Compound; Symmetry; Case; Functional; Remark; Result; observed
Hg7S6Se; R3m, #160; -; SevenNet-l3i5 (machine-learned potential); -; "modulus of rigidity (Hill average) 13.33 GPa; E_VRH 36.61 GPa; c11 69.43 GPa; c12 38.99 GPa; c13 35.56 GPa; c33 73.42 GPa"; -
ZrMg3; Pm-3m, #221; -; DFT (LDA); -; volume per atom 20.7 Å³/atom; -
RuCu2Al6; I4/mmm, #139; at 4.5 GPa; MACE-MPA-0 (machine-learned potential); -; volume per atom 15.8 Å³/atom; -
GaB3N3Sb; Pmm2, #25; -; PBE+D3(BJ); -; "calculated density 4.261 g cm⁻³; mean NN distance 1.592 Å; lattice constant a 2.860 Å; lattice parameter b 6.709 Å; cell length c 5.400 Å; avg. NN distance at the Sb site (3 neighbors) 2.028 Å"; -
K2ZnO2; Immm, #71; -; MACE-MPA-0 (machine-learned potential); without LO-TO splitting; highest-frequency Γ mode without LO–TO splitting 460 cm^-1; -
LaTiNO2; I212121; -; SevenNet-l3i5 (machine-learned potential); -; formation energy per atom -2.73 eV per atom; -
Al2B2N3P; Cm, #8; -; DFT-r2SCAN; -; calculated band gap Eg 1.98 eV; -
Rb2AgPO4; P2_1/m, #11; at 9 GPa; DFT-PBEsol; -; "longest P bond length in the first coordination shell 1.558 Å; ΔV/V -12.76 %"; -
Li2CuTeS3I; Cm, #8; +2% biaxial (010) strain at constant perpendicular cell length; GLLB-SC; -; calculated direct gap Eg,dir 2.324 eV; -
AuBr; Fm-3m, #225; -; WC; -; "average DOS within approximately ±0.2 eV of the Fermi level 0.364 states/eV per atom; average electron speed at the Fermi level 4.534 10⁵ m/s"; -
Ge2VSbS5; P3m1, #156; -; rVV10; -; volume per atom 21.2 Å³/atom; -
monoclinic LiYO2; P2_1/c, #14; +2.4% biaxial (001) strain at constant perpendicular cell length; vdW-DF-cx; doubtful; hole conductivity effective mass (directional harmonic mean) 1.517 m0; -
ZrSnSe4; -; sheet; WC; -; average DOS within approximately ±0.2 eV of the Fermi level 0.220 states/eV per atom; -
RhCo3; Cmmm, #65; shear strain of +1.5% between the [001] and [010] directions; DFT-PBE; -; "average DOS within approximately ±0.2 eV of the Fermi level 1.313 states/eV per atom; near-EF spin polarization -50.54 %; largest atomic spin magnetic moment 1.798 μB; E_strain 1.176 meV atom⁻¹; shear component of the stress tensor 2.135 GPa"; -
WSSe; P-3m1, #164; -; optB88-vdW; without LO-TO splitting; highest-frequency Γ mode without LO–TO splitting 406 cm^-1; WSSe (Janus 2H-type monolayer, P3m1): highest zone-centre phonon = 420 cm⁻¹ (monolayer, 298 K, Raman)
BiSbS3; C2; +3.6% biaxial strain in the (100) plane, other dimensions held; DFT-r2SCAN; -; effective mass of electrons 0.46 m0; -
AgCrS2; R3m, #160; +2% (0001) biaxial strain; PET-OMat-S (machine-learned potential); -; volume per atom 19.0 Å³/atom; unstrained AgCrS2 (R3m): volume = 18.11 Å³/atom (diffraction)
SiSe2; Ibam, #72; -; vdW-DF-cx; -; calculated band gap Eg 1.60 eV; SiSe2 (phase not stated): band gap = 2.4 eV
RbBiZr2O6; P4/mmm, #123; -; DFT-PBE; -; "calculated density 6.548 g cm⁻³; mean NN distance 2.244 Å; lattice constant a 4.177 Å; cell length c 8.326 Å; avg. NN distance at the Rb site (12 neighbors) 3.089 Å"; -
GaSBr; -; sheet, fixed CrSBr cell; PW91; -; electron affinity (EA) 4.91 eV; -
NiAl2O4 spinel; -; ε_[110] = +0.75%, uniaxial; DFT-PBEsol; -; net spin moment 0.29 Bohr magnetons per atom; -
K3InCl6; Fm-3m; -; PET-OMat-S+D3(BJ) (machine-learned potential); -; volume per atom 31.7 Å³/atom; K3InCl6 (P21/c): volume = 27.65 Å³/atom (295 K, diffraction)
PtCu2Al; R-3m; on the lattice of NiCu2Al; DFT-PBEsol; -; calculated band gap Eg 0.00 eV; -
CsRbZrI6; F-43m; -; DFT-PBE; -; "modulus of rigidity (Hill average) 4.01 GPa; E_VRH 10.34 GPa; c11 11.96 GPa; c12 6.29 GPa; c44 5.06 GPa"; -